{"formula": "tetragonal CuHg2AlSe4", "sg": "I-4", "xc": "r²SCAN", "mean atomic volume [Å³/atom]": 25.2}
{"formula": "tetragonal HfTiCu", "sg": "P4/mmm", "xc": "HSE", "mean atomic volume [Å³/atom]": 17.2}
{"formula": "orthorhombic SiC (silicon carbide)", "sg": "Imm2", "xc": "PET-OMat-S (machine-learned potential)", "mean atomic volume [Å³/atom]": 11.0, "expt.": "SiC (R3m): volume = 10.36 Å³/atom (diffraction)"}
{"formula": "orthorhombic ordered In0.25Al0.75Sb", "sg": "Pmm2", "case": "+0.8% axial strain in the [100] direction", "xc": "PET-MAD-S 1.6 (machine-learned potential)", "mean atomic volume [Å³/atom]": 30.9}
{"formula": "orthorhombic RbLi2Sb", "sg": "Amm2", "xc": "HSE", "mean atomic volume [Å³/atom]": 31.1}
{"formula": "monoclinic ordered Ta0.5Nb0.5PtS3Se", "sg": "Cm", "case": "-3% biaxial strain parallel to (001)", "xc": "rVV10", "mean atomic volume [Å³/atom]": 19.6}
{"formula": "hexagonal Nb4B2SnSe", "sg": "P-6m2", "xc": "MACE-MPA-0 (machine-learned potential)", "mean atomic volume [Å³/atom]": 15.7}
{"formula": "rhombohedral ordered Sc0.4In0.4Al0.2N", "sg": "R-3m", "case": "under an applied pressure of 3 GPa", "xc": "r²SCAN", "mean atomic volume [Å³/atom]": 11.2}